Computed values

Formula & Symmetry & experiment & Method & Atomic volume [Å3/atom] \\
\hline
L12 Pt$_3$Zr & No. 221 & volume 15.88 Å³/atom (diffraction) & HSE06 hybrid DFT & 16.1 \\